In₃AlAs₂Sb₂ (space group P3m1, No. 156), +2% uniaxial deformation along [0001] by PBEsol (remark: without LO-TO splitting) -> maximum zone-center phonon frequency (no LO-TO splitting) 318 cm^-1
La2Rh (space group R-3m), -2.4% biaxial strain in the (0001) plane, other dimensions held by optB88-vdW -> density of states within about 0.2 eV of the Fermi energy 1.070 states/eV per atom, average Fermi velocity 3.630 10⁵ m/s, strain energy 11.14 meV/atom, mean in-plane stress σ∥ (positive = tensile) -2.440 GPa
BiSb3SeTe5 (space group Pm) by B1WC -> computed band-gap energy 0.52 eV
Ti3Ta3C2N4 (space group P3m1) by WC -> density of states within about 0.4 eV of the Fermi energy 0.373 states/eV per atom
Ca₂MgNAs (space group P4/mmm, No. 123) by LDA -> volume per atom 18.2 A^3/atom
MoCuZn2 (space group P4/mmm) by PBEsol -> compression modulus 166 GPa
Ga₃AsBi₂ (space group P3m1, No. 156) by PBEsol (remark: metallic, and in good metals electrons carry most of the heat; the lattice part leaves out scattering by electrons, so may be too high) -> wavenumber of the lowest-lying optical phonon at the Brillouin zone centre (negative if imaginary) 27.68 cm^-1, lattice thermal conductivity (κxx + κyy + κzz)/3 at 300 K 6.718 W m⁻¹ K⁻¹, κ_lat ⊥ c at 300 K 7.026 W m⁻¹ K⁻¹, mean κ_lat of the monoisotopic crystal at T = 300 K 6.752 W m⁻¹ K⁻¹
NiAs-type BaO (space group P63/mmc), +2.4% uniaxial strain along [1-100] by B3LYP (remark: without LO-TO splitting) -> maximum zone-center phonon frequency (no LO-TO splitting) 423 cm^-1; vs experiment: unstrained BaO (Fm-3m): highest zone-centre phonon 146 cm⁻¹ (infrared TO mode)
AgIn5S4Se4 (space group P-42m) by PET-OMat-S (machine-learned potential) (remark: without LO-TO splitting) -> maximum zone-center phonon frequency (no LO-TO splitting) 301 cm^-1
CsRbGeBr₄ (space group I4mm, No. 107), -1% equibiaxial strain in (110) by r²SCAN+D3(BJ)-ATM (remark: doubtful) -> relative permittivity εr (electronic contribution, averaged over directions) 4.789, long-wavelength index of refraction (isotropic average) 2.188
delafossite AgInO2 (space group R-3m), +2.4% uniaxial strain along [1-100], other dimensions held by HSE06 -> computed band-gap energy 1.56 eV; vs experiment: unstrained AgInO2 (α, delafossite, R-3m): band gap 1.92 eV
NaAgLiRhH₆ (space group F-43m, No. 216) by LDA -> directionally averaged hole effective mass (harmonic mean) 0.765 m0, G_VRH 35.79 GPa, Young's modulus (Voigt–Reuss–Hill average) 91.27 GPa, maximum zone-centre vibrational frequency of the computational cell 2097 cm^-1, ν_VRH 0.275, speed of sound (longitudinal, polycrystalline) 4.834 km s⁻¹
Sr₂Ni₃P₄ (space group P-4m2, No. 115), in the unit cell of Ca₂Ni₃P₄ by LDA -> computed band-gap energy 0.00 eV
CuSnSeS₂ (space group C2/m, No. 12) by rVV10 -> volume per atom 23.8 A^3/atom
La₂PtSi₃ (space group Imm2, No. 44) by r²SCAN -> formation energy from the elements -1.05 eV per atom
SrO₂ (space group Immm, No. 71) by AFQMC -> cohesive energy Ec 4.486 eV per atom